First-principles data

[LDA (VWN)] hexagonal boron nitride, -2.4% (0001) biaxial strain: average electron effective mass = 0.51 mₑ
[r2SCAN] Mo6SbS8 (space group R-3), +1.5% biaxial strain in the (0001) plane: ε⊥ (normal to the (0001) plane) = -0.689 %
[revPBE] tetragonal hafnium molybdenum oxide HfMoO5 (space group I4mm): formation enthalpy = -2.36 eV atom⁻¹
[PBE] lonsdaleite (carbon) (space group P63/mmc), +2% (0001) biaxial strain: mean atomic volume = 5.9 Å³ per atom [experiment: unstrained C (P63/mmc): volume = 5.66 Å³/atom (diffraction)]